DFT results

Within DFT-HSE06, AlB2-type CrB2 in P6/mmm, #191 is found to have an electronic density of states near the Fermi level (within about 0.2 eV) of 0.172 states/eV per atom, a spin polarization ratio near the Fermi energy of 6.61 %, a shear modulus (VRH average) of 212.3 GPa, a polycrystalline Young's modulus (Hill) of 485.6 GPa, an elastic stiffness constant C11 of 637.8 GPa and an elastic stiffness constant C12 of 93.95 GPa. Experiment gives it a shear modulus of 175 GPa (single crystal, 300 K, rectangular parallelepiped resonance), a Young's modulus of 540 GPa, a C11 of 583.7 GPa (single crystal, 300 K, rectangular parallelepiped resonance) and a C12 of 117.3 GPa (single crystal, 300 K, rectangular parallelepiped resonance).
BaGeF in R-3m, #166 was studied in r²SCAN+D3(BJ), where its electronic density of states near the Fermi level (within about 0.2 eV) equals 0.096 states/eV per atom.
Within DFT-r2SCAN, LaGa6Al in P4/mmm, #123 (+3% uniaxial strain along [110]) is found to have an electronic density of states near the Fermi level (within about 0.2 eV) of 0.350 states/eV per atom and an axial stress under uniaxial loading (tensile positive) of 0.695 GPa.
Within rVV10, HfTaS2Te2 in P3m1, #156 is found to have an electronic density of states near the Fermi level (within about 0.2 eV) of 0.590 states/eV per atom, a shear modulus (VRH average) of 21.41 GPa, a polycrystalline Young's modulus (Hill) of 53.39 GPa, an elastic stiffness constant C11 of 96.28 GPa, an elastic stiffness constant C12 of 21.72 GPa and an elastic stiffness constant C13 of 14.03 GPa.
Within PBEsol+SOC, EuRu2SiP in I4mm is found to have an electronic density of states near the Fermi level (within about 0.2 eV) of 1.230 states/eV per atom, a maximum local spin moment of 6.369 Bohr magnetons and a maximum absolute m_orb over all atomic sites of 0.482 Bohr magnetons.
Within DFT-PBEsol, Gd2CuO4 in I4/mmm, #139 (-1.6% uniaxial strain along [100]) is found to have an electronic density of states near the Fermi level (within about 0.2 eV) of 0.111 states/eV per atom, a spin polarization ratio near the Fermi energy of 11.34 %, a maximum local spin moment of 6.772 Bohr magnetons, an energy relative to the unstrained structure of 2.106 meV per atom and an axial stress under uniaxial loading (tensile positive) of -3.251 GPa.
VFeCoGa in F-43m, #216 (+1.6% uniaxial strain along [001]) was studied in DFT-r2SCAN (remark: doubtful), where its electronic density of states near the Fermi level (within about 0.2 eV) equals 0.619 states/eV per atom, its avg. Fermi velocity vF equals 1.987 10⁵ m/s, its spin polarization ratio near the Fermi energy equals 57.50 %, its maximum local spin moment equals 1.146 Bohr magnetons, its energy relative to the unstrained structure equals 1.097 meV per atom and its axial stress under uniaxial loading (tensile positive) equals 1.777 GPa.
Cs2KVI6 in Fm-3m, #225 was studied in MS2 (remark: doubtful: the average over energy may be far from the value at the Fermi level itself, and can even change the other way), where its electronic density of states near the Fermi level (within about 0.2 eV) equals 0.802 states/eV per atom.
Within DFT-r2SCAN, Li4MnPd5 in P4/mmm, #123 (remark: not the ground state; doubtful: two programs disagree under PBEsol) is found to have an electronic density of states near the Fermi level (within about 0.2 eV) of 0.248 states/eV per atom and a maximum local spin moment of 4.218 Bohr magnetons.
Co5Cu in P2/m, #10 was studied in TPSS, where its electronic density of states near the Fermi level (within about 0.2 eV) equals 0.977 states/eV per atom, its spin polarization ratio near the Fermi energy equals -68.98 % and its maximum local spin moment equals 1.645 Bohr magnetons.
ScZr2Rh4Zn in R-3m, #166 (+3% biaxial strain in the (11-20) plane, other dimensions held) was studied in DFT-PBEsol, where its electronic density of states near the Fermi level (within about 0.2 eV) equals 0.649 states/eV per atom, its energy relative to the unstrained structure equals 31.10 meV per atom and its average in-plane stress (tensile positive) equals 9.858 GPa.
Within DFT-HSE06, Cd3BN3 in P4/mmm, #123 is found to have an electronic density of states near the Fermi level (within about 0.2 eV) of 0.052 states/eV per atom.
Within DFT-r2SCAN, Os4Al in I4/m, #87 (on the lattice of Fe4Al) is found to have an electronic density of states near the Fermi level (within about 0.2 eV) of 0.691 states/eV per atom.
Cu2MoCl6 in R-3, #148 was studied in DFT (LDA), where its electronic density of states near the Fermi level (within about 0.2 eV) equals 0.477 states/eV per atom, its spin polarization ratio near the Fermi energy equals 99.98 % and its maximum local spin moment equals 1.641 Bohr magnetons.
Within DFT-r2SCAN, FePt3Cu2 in P4/mmm, #123 is found to have an electronic density of states near the Fermi level (within about 0.2 eV) of 0.417 states/eV per atom, a spin polarization ratio near the Fermi energy of -43.52 % and a maximum local spin moment of 3.481 Bohr magnetons.
TaV2MoO6 in R3, #146 (+1.6% biaxial strain in the (0001) plane, other dimensions held) was studied in DFT (LDA), where its electronic density of states near the Fermi level (within about 0.2 eV) equals 0.626 states/eV per atom, its spin polarization ratio near the Fermi energy equals 73.37 % and its maximum local spin moment equals 1.530 Bohr magnetons.
Within WC, Pd2CuSn4 in R-3m (+3% biaxial strain in the (11-20) plane) is found to have an electronic density of states near the Fermi level (within about 0.2 eV) of 0.394 states/eV per atom, an energy relative to the unstrained structure of 11.27 meV per atom and an average in-plane stress (tensile positive) of 2.625 GPa.
PdSnBi in R-3m was studied in HSE06+D3(BJ), where its electronic density of states near the Fermi level (within about 0.2 eV) equals 0.380 states/eV per atom.
Within DFT (LDA), FePt4AgGa2 in P4/mmm, #123 (remark: not the ground state) is found to have an electronic density of states near the Fermi level (within about 0.2 eV) of 0.789 states/eV per atom, a spin polarization ratio near the Fermi energy of -67.74 %, a maximum local spin moment of 2.791 Bohr magnetons, a magnetocrystalline anisotropy energy (MAE, easy axis positive) of -0.455 meV per atom, a magnetocrystalline anisotropy energy density (positive for an easy axis) of -5.003 MJ/m³ and an orbital magnetic moment μL of the most magnetic species of 0.121 Bohr magnetons.
TcPt3O6 in Cmmm, #65 (+3% biaxial strain in the (010) plane, other dimensions held) was studied in vdW-DF3-opt1, where its electronic density of states near the Fermi level (within about 0.2 eV) equals 0.490 states/eV per atom, its energy relative to the unstrained structure equals 30.40 meV per atom and its average in-plane stress (tensile positive) equals 14.07 GPa.
MgScBi in P4/nmm, #129 was studied in DFT-PBEsol, where its electronic density of states near the Fermi level (within about 0.2 eV) equals 0.872 states/eV per atom, its shear modulus (VRH average) equals 22.46 GPa, its polycrystalline Young's modulus (Hill) equals 58.15 GPa, its elastic stiffness constant C11 equals 76.71 GPa, its elastic stiffness constant C12 equals 12.51 GPa and its elastic stiffness constant C13 equals 40.58 GPa.
PdCuAuIn in Pmmm was studied in vdW-DF2, where its electronic density of states near the Fermi level (within about 0.2 eV) equals 0.445 states/eV per atom and its avg. Fermi velocity vF equals 7.002 10⁵ m/s.
Ag4Au5Zn in P2/m, #10 was studied in r²SCAN+rVV10, where its electronic density of states near the Fermi level (within about 0.2 eV) equals 0.262 states/eV per atom.
Within TASK, Ta4Mo2C3 in P3m1, #156 (remark: doubtful: the average over energy may be far from the value at the Fermi level itself, and can even change the other way) is found to have an electronic density of states near the Fermi level (within about 0.2 eV) of 0.307 states/eV per atom.